{"formula": "orthorhombic HfCoH3", "sg": "Cmcm", "xc": "r²SCAN", "ρ [g/cc]": 10.36, "energy relative to competing phases [meV atom⁻¹]": -79, "cohesion energy [eV per atom]": 4.02, "N(E_F) [per eV per atom]": 0.29}
{"formula": "monoclinic K2NaNbO4", "sg": "P21/m", "xc": "r²SCAN", "modulus of elasticity in shear [GPa]": 12, "Young's modulus E [GPa]": 34}
{"formula": "orthorhombic V3AlB2", "sg": "Pmmn", "xc": "r²SCAN", "volume [A^3/atom]": 10.7}
{"formula": "hexagonal Mo3Co3Ge2P", "sg": "P-62m", "xc": "PBE", "total magnetic moment per atom [μ_B/atom]": 0.25}
{"formula": "hexagonal Be2RuN3", "sg": "P63/mmc", "xc": "a learned potential, which relaxed it where DFT didn't", "volume of the structure optimised with an ML potential alone [A^3/atom]": 8.24, "ML-potential formation energy at its own relaxed geometry [eV per atom]": -0.345, "energy above the convex hull after relaxation with a machine-learned potential alone [meV atom⁻¹]": 349}
{"formula": "cubic ScCo4Zn", "sg": "F-43m", "xc": "r²SCAN", "volume [A^3/atom]": 12.9}
{"formula": "monoclinic YBiTe3", "sg": "P21/m", "xc": "HSE06", "calculated VBM–CBM gap [eV]": 0.44}
{"formula": "tetragonal lead sulfate", "sg": "I41/amd", "measured": "PbSO4 (Pnma): formation enthalpy -219.5 kcal/mol, or -1.5864 eV/atom (single crystal, 298 K)", "xc": "r²SCAN", "ΔE_f [eV per atom]": -1.53}
{"formula": "orthorhombic TbCoGe2", "sg": "Cmcm", "xc": "PBE", "volume [A^3/atom]": 17.9}
{"formula": "orthorhombic titanium dioxide", "sg": "Pbcn", "measured": "TiO2 (phase not stated): formation enthalpy -944.7 kJ/mol, or -3.264 eV/atom (298 K)", "xc": "r²SCAN", "ΔE_f [eV per atom]": -3.31}
{"formula": "orthorhombic carbon", "sg": "Fmmm", "measured": "volume 8.74 Å³/atom (diffraction)", "xc": "r2SCAN+D3", "volume [A^3/atom]": 8.9}
{"formula": "tetragonal potassium hexafluorotantalate", "sg": "P42/mcm", "xc": "r2SCAN+rVV10", "calculated VBM–CBM gap [eV]": 7.08}
{"formula": "orthorhombic Mg5N2S2", "sg": "Ima2", "xc": "r²SCAN", "ρ [g/cc]": 2.55, "energy relative to competing phases [meV atom⁻¹]": 103, "cohesion energy [eV per atom]": 3.83}
{"formula": "orthorhombic vanadium diiodide", "sg": "Pnma", "xc": "HSE06", "calculated minimum direct band gap [eV]": 3.32}
{"formula": "monoclinic ordered ZrI0.5Br1.5", "sg": "P21/m", "xc": "r2SCAN+rVV10", "calculated VBM–CBM gap [eV]": 0.42}
{"formula": "monoclinic Na2OsTaO6", "sg": "C2/m", "xc": "r²SCAN", "ρ [g/cc]": 7.44, "energy relative to competing phases [meV atom⁻¹]": 9, "cohesion energy [eV per atom]": 5.69, "N(E_F) [per eV per atom]": 0.06}
{"formula": "cubic ZnV2O4", "sg": "Fd-3m", "measured": "volume 10.62 Å³/atom (diffraction)", "xc": "r²SCAN", "volume [A^3/atom]": 10.4}
{"formula": "defect chalcopyrite HgAl2Te4", "xc": "HSEsol", "volume [A^3/atom]": 31.6}
{"formula": "cubic Pa3Ni20B6", "sg": "Fm-3m", "xc": "r²SCAN", "volume [A^3/atom]": 10.7}
{"formula": "orthorhombic K2CrSe2", "sg": "Ibam", "xc": "r2SCAN+rVV10", "volume [A^3/atom]": 29.5}
{"formula": "cubic lead hexachloroplatinate", "sg": "F-43m", "xc": "r²SCAN", "ΔE_f [eV per atom]": -0.87}
{"formula": "triclinic SrCaSi2N4", "sg": "P-1", "xc": "an optimally tuned hybrid (PBE-based, with a spin-orbit correction)", "offset of the lowest direct gap above the band gap, calculated with the optimally tuned hybrid [eV]": 0.24}
{"formula": "monoclinic LiNdS2", "sg": "Pm", "xc": "r²SCAN", "volume [A^3/atom]": 22.8}
{"formula": "tetragonal NaF2", "sg": "I4/mmm", "xc": "PBE", "ΔE_f [eV per atom]": -1.81}